DFT results

r²SCAN run on KRhF6 (R-3), at 5 GPa (remark: without LO-TO splitting) finished: highest-frequency Γ mode without LO–TO splitting = 655 1/cm
rigid-ion Morse (force field) run on Al2ZnO4 spinel (Fd-3m), -3% biaxial strain in the (110) plane finished: volume = 9 Å3/atom; vs expt.: unstrained Al2ZnO4 (Fd-3m): volume = 9.46 Å³/atom (diffraction)